Simulation summary

Task: estimate the DFT-PBEsol result for Sn5SeTe4 (I4/mmm) (remark: without LO-TO splitting).
Answer: highest-frequency Γ mode without LO–TO splitting 127 cm-1

Q: What does DFT-PBEsol give for In2AlP2As (P3m1, trigonal) (remark: without LO-TO splitting)?
A: The highest-frequency Γ mode without LO–TO splitting is 418 cm-1.

Task: estimate the SevenNet-l3i5 (machine-learned potential) result for HfGeO4 (Cmmm, orthorhombic) (-1.5% (001) biaxial strain) (remark: without LO-TO splitting).
Answer: highest-frequency Γ mode without LO–TO splitting 791 cm-1

Task: estimate the PET-OMAD-S (machine-learned potential) result for AlB2-type MoB2 (-1% (0001) biaxial strain) (remark: without LO-TO splitting).
Answer: highest-frequency Γ mode without LO–TO splitting 889 cm-1

Task: estimate the DFT-PBEsol result for InAlPAs (Pmm2, orthorhombic) (ε_[001] = +0.5%, uniaxial) (remark: without LO-TO splitting).
Answer: highest-frequency Γ mode without LO–TO splitting 398 cm-1

Q: What does MACE-MPA-0 (machine-learned potential) give for Ta3Nb4P7 (C2/m) (remark: without LO-TO splitting)?
A: The highest-frequency Γ mode without LO–TO splitting is 394 cm-1.

Task: estimate the DFT-r2SCAN result for Hg2SnS3 (P-3m1) (remark: without LO-TO splitting).
Answer: highest-frequency Γ mode without LO–TO splitting 205 cm-1

Q: What does PET-MAD-S 1.6 (machine-learned potential) give for antifluorite Li2Te (remark: without LO-TO splitting)?
A: The highest-frequency Γ mode without LO–TO splitting is 291 cm-1.

Q: What does SevenNet-0 (machine-learned potential) give for TaNb2Ru3 (P4/mmm) (remark: without LO-TO splitting)?
A: The highest-frequency Γ mode without LO–TO splitting is 145 cm-1.

Task: estimate the PBE+D3(BJ) result for ScAlO3 (R3m, rhombohedral) (remark: without LO-TO splitting).
Answer: highest-frequency Γ mode without LO–TO splitting 743 cm-1

Task: estimate the DFT-PBE result for half-Heusler TaFeSb (F-43m, cubic) (ε_[110] = +3%, uniaxial) (remark: without LO-TO splitting).
Answer: highest-frequency Γ mode without LO–TO splitting 270 cm-1

Task: estimate the PET-MAD-S 1.6 (machine-learned potential) result for Ti4V3MoN4 (Pmm2, orthorhombic) (remark: without LO-TO splitting).
Answer: highest-frequency Γ mode without LO–TO splitting 732 cm-1

Task: estimate the DFT-PBE result for zincblende SiGe (under 2 GPa) (remark: without LO-TO splitting).
Answer: highest-frequency Γ mode without LO–TO splitting 407 cm-1
In the lab, Si0.5Ge0.5 (diamond-type random alloy, Fd-3m) shows a highest zone-centre phonon of 490 cm⁻¹ (film, 300 K, Raman scattering).

Task: estimate the SevenNet-0 (machine-learned potential) result for BaSrZr2O6 (Amm2, orthorhombic) (remark: without LO-TO splitting).
Answer: highest-frequency Γ mode without LO–TO splitting 737 cm-1

Task: estimate the GFN1-xTB (tight binding) result for Al3P2As (P3m1, trigonal) (remark: without LO-TO splitting).
Answer: highest-frequency Γ mode without LO–TO splitting 414 cm-1

Task: estimate the SevenNet-l3i5 (machine-learned potential) result for Hf2Nb2Si3Ge (Pm) (remark: without LO-TO splitting).
Answer: highest-frequency Γ mode without LO–TO splitting 418 cm-1